Task: estimate the r2SCAN result for beryllium-doped GaAs containing 50 mol% GaSb, with a dopant concentration of 10^19.5 cm⁻³, grown at 550 °C and anion share 0.3 (remark: an upper limit).
Answer: log10 of the compensating charge concentration in cm⁻³ 12

Q: What does r²SCAN give for LaCuPb intermetallic [P6₃/mmc]?
A: The cell volume per atom is 25.9 Å³ per atom.

Q: What does r²SCAN give for KYS₂ (potassium yttrium sulfide) [R3̄m]?
A: The cell volume per atom is 25.9 Å³ per atom.
As measured, KYS2 (R-3m) has a volume of 25.54 Å³/atom (293 K, diffraction).

Q: What does PBEsol give for Cu: the Cu(111) surface with 3 O added, structure f0ddbc?
A: The energy relative to the starting structure is -3.01 eV.

Q: What does r2SCAN+D4 give for AlSb [F-43m]?
A: The calculated density is 4.23 g/cm³.
Experimentally, AlSb (F-43m) has a density of 4.26 g/cm³ (300 K).

Task: estimate the r²SCAN result for La₂RuZnPb intermetallic [Pmc2₁].
Answer: enthalpy of formation -0.45 eV per atom

Q: What does PBEsol give for InSe: monolayer InSe with 2 O added and 1 Se removed, structure da104c?
A: The energy relative to the starting structure is -0.40 eV.

Q: What does r²SCAN give for ThOs₂Si₂ (thorium osmium silicide) [I4/mmm]?
A: The net magnetization is 0.00 Bohr magnetons per atom.